DFT results

When Ca$_2$VO$_3$ (C2/m) is calculated with r2SCAN+U, the calculated density is 4.03 g cm⁻³ and the energy relative to competing phases is 35 meV atom⁻¹. We ran DFT (r2SCAN) on tetragonal NaAlH$_4$ and found that its heat of formation is -0.21 eV/atom. As measured, it has a formation enthalpy of -115.5 kJ/mol, or -0.1995 eV/atom (298 K). When B2 MgAu (Pm$\bar{3}$m) is calculated with DFT (r2SCAN), the theoretical E$_g$ is 0.00 eV. We ran r2SCAN+rVV10 on NaBiSe$_2$ (R$\bar{3}$m) and found that its calculated density is 6.13 g cm⁻³, its energy relative to competing phases is -77 meV atom⁻¹ and its cohesive energy is 3.13 eV/atom. As measured, NaBiSe2 (NaCl type, disordered cations, Fm-3m) has a density of 6.4 g/cm³ (powder, pycnometer). When Ba$_3$In$_2$O$_6$ (I4/mmm) is calculated with hybrid DFT (HSE06), the heat of formation is -2.20 eV/atom. When Co$_2$MnSn (F$\bar{4}$3m) is calculated with DFT (r2SCAN), the magnetic moment is 1.72 μ_B/atom. In the lab, Co2MnSn (Fm-3m) shows a saturation moment per atom of 1.27 μB (saturation magnetisation). We ran DFT (r2SCAN) on the (121) surface of MgCoGa (Imma) and found that its electron work function is 4.18 eV. When Ge$_2$Te$_3$ (C2) is calculated with derived from r2SCAN and from the RPA on formation and cohesion (on r2SCAN's orbitals), the absolute deviation of the functional's formation energy E$_f$ from the RPA value is 0.02 eV/atom. When CsLaTe2 (R-3m) is calculated with r2SCAN+rVV10, the ΔE$_{rxn}$ for Te(s) release is 2.93 eV per Te atom and the mass fraction released as Te in the first step is 12.1 %. When La$_2$In (P$\bar{6}$m2) is calculated with DFT (r2SCAN), the mean atomic volume is 33.3 Å^3/atom. We ran r2SCAN+rVV10 on a (0001)-oriented Sc$_2$O$_2$S surface (P6$_3$/mmc) and found that its surface energy γ is 1.16 J/m^2. We ran DFT (r2SCAN) on a (31$\bar{1}$)-oriented La$_2$Rh$_2$Sn surface (C2/c) and found that its surface energy γ is 0.96 J/m^2.